Q: What does PBE give for tungsten triselenide (WSe$_3$) (space group P6/mmm, no. 191)?
A: The V/N is 33 Å³ per atom.

Task: estimate the PBE result for L21 SnFe$_2$Ti (-0.5% biaxial strain in the (001) plane).
Answer: V/N 14 Å³ per atom
In experiments on unstrained SnFe2Ti (Fm-3m), the volume is 14.01 Å³/atom (diffraction).

Task: estimate the MACE-MPA-0+D3(BJ) (machine-learned potential) result for cadmium iodide (CdI$_2$) (space group P4$_2$/nmc, no. 137).
Answer: V/N 40 Å³ per atom
Measurements on CdI2 (P3m1) find a volume of 35.47 Å³/atom (diffraction).

Q: What does optB88-vdW give for 1T-niobium ditelluride (space group P$\bar{3}$m1, no. 164)?
A: The V/N is 28 Å³ per atom.
In the lab, NbTe2 (C2/m) shows a volume of 26.20 Å³/atom (diffraction).

Q: What does PET-MAD-S 1.6 (machine-learned potential) give for beta-zinc pyrophosphate (space group C2/m, no. 12)?
A: The V/N is 11 Å³ per atom.
Experiment gives Zn2P2O7 (C2/c) a volume of 11.02 Å³/atom (350 K, diffraction).

Task: estimate the PET-OMat-S (machine-learned potential) result for wurtzite GaSb (space group P63mc).
Answer: V/N 30 Å³ per atom

Q: What does PBEsol give for GaAlAsSb (space group R3m)?
A: The V/N is 26 Å³ per atom.

Q: What does LDA give for Nb$_3$Hf$_5$ (space group Pm, no. 6)?
A: The V/N is 19 Å³ per atom.

Q: What does PBEsol give for SnGeSi2O8 (space group Cmmm) (at 5 GPa)?
A: The V/N is 9 Å³ per atom.

Q: What does PBE+D3(BJ) give for SnWS$_4$ (space group Pmma, no. 51) (+1% uniaxial strain along [010])?
A: The V/N is 20 Å³ per atom.

Task: estimate the PBE result for HfSiC2 (space group P63mc).
Answer: V/N 13 Å³ per atom

Task: estimate the MACE-MPA-0 (machine-learned potential) result for orthorhombic platinum silicide (space group Pnma, no. 62) (+2% uniaxial strain along [010]).
Answer: V/N 15 Å³ per atom
Measurements on unstrained PtSi (Pnma) find a volume of 14.95 Å³/atom (diffraction).